Simulation summary

Task: estimate the GGA-PBEsol result for trigonal Cl1 Ge1 Sb1 (P3m1, #156).
Answer: volume 25.7 Å^3/atom

Q: What does PBE+U give for triclinic F6 Li1 Na1 V1 (P1, #1)?
A: The volume is 12.8 Å^3/atom.

Task: estimate the GGA-PBE result for TiAl3 (Pmm2).
Answer: volume 16.2 Å^3/atom

Q: What does GFN1-xTB (tight binding) give for monoclinic C1 Si4 (C2/m, #12)?
A: The volume is 17.6 Å^3/atom.

Q: What does LDA give for trigonal Mg1 S1 Te5 Zn5 (P3m1, #156)?
A: The volume is 26.3 Å^3/atom.

Q: What does GGA-PBEsol give for PdNi3Ge2Si2 (Pm) (at 5 GPa)?
A: The volume is 12.8 Å^3/atom.

Task: estimate the GGA-PBEsol result for monoclinic Al1 As1 Ta1 (C2, #5).
Answer: volume 16.0 Å^3/atom

Task: estimate the PET-MAD-S 1.6 (machine-learned potential) result for orthorhombic As2 Mg1 O8 Si1 (Amm2, #38) (ε_[010] = -1%, uniaxial).
Answer: volume 11.1 Å^3/atom

Q: What does r²SCAN give for RbCuO (I4/mmm)?
A: The volume is 21.9 Å^3/atom.
In experiments on it, the volume is 22.04 Å³/atom (diffraction).

Task: estimate the GGA-PBE result for Y2Sc2GaN5 (C2/m).
Answer: volume 12.7 Å^3/atom

Task: estimate the rev-vdW-DF2 result for trigonal Re1 Se4 Sn1 (P3m1, #156).
Answer: volume 23.5 Å^3/atom

Task: estimate the GGA-PBE result for orthorhombic As5 Ga3 In2 (Imm2, #44) (-0.8% isotropic strain within the (001) plane).
Answer: volume 25.8 Å^3/atom

Task: estimate the SevenNet-l3i5 (machine-learned potential) result for YAlSi (Cmcm).
Answer: volume 19.7 Å^3/atom
Experiment gives it a volume of 19.57 Å³/atom (diffraction).

Q: What does GFN1-xTB (tight binding) give for Cu (Fm-3m)?
A: The volume is 14.0 Å^3/atom.
Measurements on it find a volume of 11.81 Å³/atom (diffraction).

Q: What does MACE-MPA-0+D3(BJ) (machine-learned potential) give for tetragonal Ba1 Ca1 O6 Sn2 (I4̄2m, #121)?
A: The volume is 13.6 Å^3/atom.

Q: What does PET-OMat-S (machine-learned potential) give for D03 Fe3Ga (Fm-3m)?
A: The volume is 11.9 Å^3/atom.
Experimentally, Fe3Ga (Pm-3m) has a volume of 12.45 Å³/atom (diffraction).

Q: What does GGA-PBEsol give for monoclinic C1 N2 Nb2 Ta1 (C2/m, #12) (at a pressure of 4 GPa)?
A: The volume is 10.7 Å^3/atom.

Q: What does LDA give for tetragonal B1 C1 Co4 (I422, #97) (non-spin-polarized)?
A: The volume is 8.0 Å^3/atom.

Task: estimate the MEAM (force field) result for CoCu (P63/mmc) (+1.5% biaxial strain in the (0001) plane).
Answer: volume 11.8 Å^3/atom

Task: estimate the PET-OMAD-S (machine-learned potential) result for Li2TaPO6 (P4/m).
Answer: volume 9.5 Å^3/atom

Q: What does EAM (force field) give for tetragonal Al3 Cu1 (I4/mmm, #139)?
A: The volume is 15.6 Å^3/atom.

Task: estimate the SevenNet-l3i5 (machine-learned potential) result for monoclinic C2 Nb2 Sr1 (P2/m, #10) (-2% isotropic strain within the (010) plane).
Answer: volume 17.5 Å^3/atom

Task: estimate the r²SCAN result for monoclinic Ba2 O9 Sr1 Ti3 (Pm, #6) (-2.4% isotropic strain within the (001) plane).
Answer: volume 12.5 Å^3/atom

Q: What does MACE-MPA-0+D3(BJ) (machine-learned potential) give for brownmillerite barium indium oxide (ε_[001] = +0.5%, uniaxial)?
A: The volume is 17.5 Å^3/atom.
When unstrained Ba2In2O5 (Ima2) is measured, the volume is 16.97 Å³/atom (diffraction).

Q: What does GGA-PBE give for rhombohedral Ir1 La1 O6 Sr2 (R3̄, #148)?
A: The volume is 15.2 Å^3/atom.

Task: estimate the PET-OMat-S (machine-learned potential) result for trigonal C3 Mo2 Nb3 Ti1 (P3m1, #156).
Answer: volume 13.5 Å^3/atom

Task: estimate the GGA-PBE result for rhombohedral zinc tin trioxide (ZnSnO₃) (R3c, #161) (+2% isotropic strain within the (0001) plane).
Answer: volume 12.0 Å^3/atom

Q: What does PET-MAD-S 1.6+D3(BJ) (machine-learned potential) give for ScInN2 (Cm) (-1.5% uniaxial strain along [010])?
A: The volume is 11.7 Å^3/atom.

Q: What does GFN1-xTB (tight binding) give for In2Ga2P3As (R3m) (+2% uniaxial strain along [0001])?
A: The volume is 24.6 Å^3/atom.

Task: estimate the RPBE result for MgCdGe2P4 (I-4) (+2.4% biaxial strain in the (001) plane).
Answer: volume 23.8 Å^3/atom

Task: estimate the MACE-MPA-0 (machine-learned potential) result for rhombohedral Al1 Mg2 Mn3 Se8 (R3̄m, #166) (-1% isotropic strain within the (112̄0) plane).
Answer: volume 22.8 Å^3/atom

Q: What does GGA-PBEsol give for monoclinic Ag1 Mo7 (C2/m, #12) (+2% isotropic strain within the (001) plane)?
A: The volume is 15.8 Å^3/atom.